Computed values

Cu2Sc2S3Se (C2, no. 5), -1% [100] uniaxial strain
functional: PBE0
computed smallest direct gap: 3.065 eV

MgZnO2 (P-3m1, no. 164), +1.2% [11-20] uniaxial strain
functional: HSE06@PBE
computed smallest direct gap: 3.730 eV
measured: MgZnO2 (alloy, P63mc): band gap 4.5 eV (film)

orthorhombic GeSe
functional: PBE0@PBE
computed smallest direct gap: 2.048 eV
measured: smallest direct gap 1.21 eV (orthorhombic layered, 300 K, photoreflectance)

Ge2SbAsTe5 (P3m1), +1% biaxial strain in the (0001) plane
functional: GLLB-SC
computed smallest direct gap: 0.429 eV

In3GaTeSe3 (P3m1, no. 156), at a pressure of 0.5 GPa
functional: HSE06@PBE
computed smallest direct gap: 0.676 eV

rutile ZnF2, at a pressure of 2.5 GPa
functional: GGA-PBE
computed smallest direct gap: 3.631 eV
measured: ZnF2 (P42/mnm) at ambient pressure: band gap 7.0 eV

AlBiO4 (I-4, no. 82)
functional: GW (G0W0 from PBE)
computed smallest direct gap: 3.890 eV

RbCl (Fm-3m, no. 225), lattice parameters set to RbBr values
functional: PBE+SOC
computed smallest direct gap: 4.602 eV
measured: unstrained RbCl (NaCl type, Fm-3m): band gap 8.2 eV

HfSe2, freestanding sheet
functional: HSE06@PBE
computed smallest direct gap: 2.366 eV

SnO2 (C2, no. 5), -2% isotropic strain within the (001) plane
functional: PBE0@PBE
computed smallest direct gap: 4.816 eV
measured: unstrained SnO2 (tetragonal, P42/mnm): band gap 3.6 eV

BiTeCl (P63mc, no. 186), -0.8% isotropic strain within the (0001) plane
functional: PBE0
computed smallest direct gap: 2.493 eV
measured: BiTeCl (P63mc): band gap 0.77 eV (an absorption edge that doping may raise slightly, at 5 K, by infrared transmission, on thin flakes)

α-quartz GeO2 (P3221, no. 154)
functional: HSE
computed smallest direct gap: 5.404 eV
measured: band gap 6.6 eV (hexagonal, quartz type)

HfGe2TiO8 (C2/m)
functional: HSE
computed smallest direct gap: 3.100 eV

Pb2SSe, sheet
functional: PBE0@PBE
computed smallest direct gap: 2.328 eV

WMoS3Te (P3m1, no. 156), sheared by +2.25% between the [1-100] and [0001] axes
functional: PBE0@PBE
computed smallest direct gap: 2.470 eV

In4SeS3 (P-3m1, no. 164), +2% isotropic strain within the (0001) plane
functional: r2SCAN+D3(BJ)
computed smallest direct gap: 0.796 eV

cubic Na3SbSe4 (I-43m, no. 217)
functional: revPBE
computed smallest direct gap: 1.136 eV

SnGe3Si2N8 (Pm), +0.8% uniaxial strain along [010]
functional: HSE06@PBE
computed smallest direct gap: 3.612 eV

HfO2 (P42/nmc)
functional: GW (G0W0 from PBE)
computed smallest direct gap: 6.333 eV
measured: HfO2 (phase not stated): smallest direct gap 5.9 eV

ZnO (P63/mmc, no. 194)
functional: HSE06@PBE
computed smallest direct gap: 2.368 eV
measured: ZnO (adamantine, P63mc): band gap 3.3 eV (300 K)

Sc5Al3N8 (R-3m, no. 166), -4.5% [1-100] uniaxial strain
functional: LDA
computed smallest direct gap: 1.125 eV

In4Se3 (Pnnm), +3.6% biaxial strain in the (001) plane, other dimensions held
functional: HSE03
computed smallest direct gap: 0.404 eV
measured: unstrained In4Se3 (Pnnm): band gap 0.65 eV (approximate)

TaNbV2O10 (P4, no. 75), +2.4% [001] uniaxial strain
functional: LAK
computed smallest direct gap: 2.353 eV

SrSnHf2O6 (P4/mmm, no. 123)
functional: HSE06@PBE
computed smallest direct gap: 4.173 eV